First-principles data

Mg6Zn2CN (space group P4/mmm), +0.8% biaxial strain in the (100) plane
functional: GGA-PBE
unit-cell edge length c: 8.780 Å
density: 3.017 g cm⁻³
mean nearest-neighbour distance: 2.344 Å
minimum first-shell distance around N: 2.163 Å
maximum first-shell bond length around nitrogen: 2.193 Å
strain perpendicular to the (100) plane: -0.547 %

Ba2TiZrO6 (space group P4/mmm), +2% uniaxial strain along [100]
functional: r²SCAN
unit-cell edge length c: 4.105 Å
density: 6.076 g cm⁻³
mean nearest-neighbour distance: 2.188 Å
minimum first-shell distance around Ti: 1.994 Å
maximum first-shell bond length around titanium: 2.053 Å
average Poisson strain: -0.457 %

TiTaCo6 (space group P4/mmm), -1.5% uniaxial strain along [100]
functional: GGA-PBEsol
unit-cell edge length c: 7.153 Å
density: 10.71 g cm⁻³
mean nearest-neighbour distance: 2.493 Å
minimum first-shell distance around Ta: 2.512 Å
maximum first-shell bond length around tantalum: 2.553 Å
average Poisson strain: 0.544 %

NbMo3N4 (space group P-6m2), +1% biaxial strain in the (10-10) plane
functional: r²SCAN
unit-cell edge length c: 11.55 Å
density: 8.744 g cm⁻³
mean nearest-neighbour distance: 2.173 Å
minimum first-shell distance around N: 2.139 Å
maximum first-shell bond length around nitrogen: 2.259 Å
strain perpendicular to the (10-10) plane: -0.659 %

Pb5S2Se3 (space group R-3m), +1% uniaxial strain along [11-20]
functional: GGA-PBE
unit-cell edge length c: 52.92 Å
density: 7.671 g cm⁻³
mean nearest-neighbour distance: 3.054 Å
minimum first-shell distance around Pb: 3.014 Å
maximum first-shell bond length around lead: 3.104 Å
average Poisson strain: -0.305 %

CoNiCu (space group I4mm), -1% biaxial strain in the (100) plane
functional: GGA-PBEsol
unit-cell edge length c: 10.47 Å
density: 9.487 g cm⁻³
mean nearest-neighbour distance: 2.411 Å
minimum first-shell distance around Co: 2.397 Å
maximum first-shell bond length around cobalt: 2.503 Å
strain perpendicular to the (100) plane: 0.745 %

Zr2Nb2MoC5 (space group R-3m), +3% biaxial strain in the (11-20) plane
functional: GGA-PBE
unit-cell edge length c: 40.39 Å
density: 7.110 g cm⁻³
mean nearest-neighbour distance: 2.271 Å
minimum first-shell distance around C: 2.235 Å
maximum first-shell bond length around carbon: 2.414 Å
strain perpendicular to the (11-20) plane: -1.740 %

Sc2InGaO6 (space group R3), -1.5% biaxial strain in the (10-10) plane
functional: GGA-PBE
unit-cell edge length c: 14.11 Å
density: 5.319 g cm⁻³
mean nearest-neighbour distance: 2.024 Å
minimum first-shell distance around Ga: 1.960 Å
maximum first-shell bond length around gallium: 2.133 Å
strain perpendicular to the (10-10) plane: 1.381 %

SnZrS4 (space group P-3m1)
functional: r2SCAN+D3(BJ)
remark: doubtful
unit-cell edge length c: 23.53 Å

Mn2FeNi (space group P4/mmm), -1.5% biaxial strain in the (100) plane
functional: GGA-PBEsol
unit-cell edge length c: 5.511 Å
density: 8.376 g cm⁻³
mean nearest-neighbour distance: 2.427 Å
minimum first-shell distance around Ni: 2.456 Å
maximum first-shell bond length around nickel: 2.456 Å
strain perpendicular to the (100) plane: 2.064 %

Cd2Sn2SSe3 (space group R3m), +1% biaxial strain in the (10-10) plane
functional: LDA
unit-cell edge length c: 39.33 Å
density: 6.510 g cm⁻³
mean nearest-neighbour distance: 2.796 Å
minimum first-shell distance around Cd: 2.705 Å
maximum first-shell bond length around cadmium: 2.834 Å
strain perpendicular to the (10-10) plane: -1.159 %

W3Mo (space group R-3m), +1.2% biaxial strain in the (11-20) plane
functional: r²SCAN
unit-cell edge length c: 2.783 Å
density: 16.66 g cm⁻³
mean nearest-neighbour distance: 2.736 Å
minimum first-shell distance around Mo: 2.736 Å
maximum first-shell bond length around molybdenum: 2.783 Å
strain perpendicular to the (11-20) plane: -0.973 %

ScInGa2O6 (space group R3), -1.2% uniaxial strain along [1-100]
functional: GGA-PBEsol
unit-cell edge length c: 14.08 Å
density: 6.030 g cm⁻³
mean nearest-neighbour distance: 1.972 Å
minimum first-shell distance around Ga: 1.938 Å
maximum first-shell bond length around gallium: 2.087 Å
average Poisson strain: 0.419 %

WMo2ReS8 (space group P-6m2), +3% uniaxial strain along [11-20]
functional: PBE+D3(BJ)
unit-cell edge length c: 23.86 Å
density: 6.480 g cm⁻³
mean nearest-neighbour distance: 2.391 Å
minimum first-shell distance around Re: 2.381 Å
maximum first-shell bond length around rhenium: 2.392 Å
average Poisson strain: -0.549 %

trimanganese tellurate (space group R-3), -0.5% uniaxial strain along [11-20]
functional: GGA-PBEsol
unit-cell edge length c: 10.72 Å
density: 5.373 g cm⁻³
mean nearest-neighbour distance: 1.994 Å
minimum first-shell distance around O: 1.955 Å
maximum first-shell bond length around oxygen: 2.406 Å
average Poisson strain: 0.189 %
experimental value: unstrained Mn3TeO6 (Mg3TeO6 type, R-3): density = 5.19 g/cm³ (pycnometry); unstrained Mn3TeO6 (trigonal corundum-related, Mg3TeO6 type, R-3): a = 8.868, c = 10.673 Å (300 K, powder diffraction)

diniobium pentoxide (space group I4/mmm)
functional: GGA-PBEsol
remark: doubtful
unit-cell edge length c: 9.605 Å